Simulation summary

HgVAl4Se8 in #216 by DFT-PBEsol -> density of states within about 0.4 eV of the Fermi energy 0.250 states/eV per atom, spin polarisation near the Fermi level 91.49 %, maximum local spin moment 2.430 μ_B
beta-quartz SiO2, -1% biaxial strain in the (11-20) plane by DFT-r2SCAN -> computed minimum direct band gap 6.540 eV [measured: unstrained SiO2 (P42/mnm): optical gap 8.75 eV (single crystal, 290 K, optical absorption threshold)]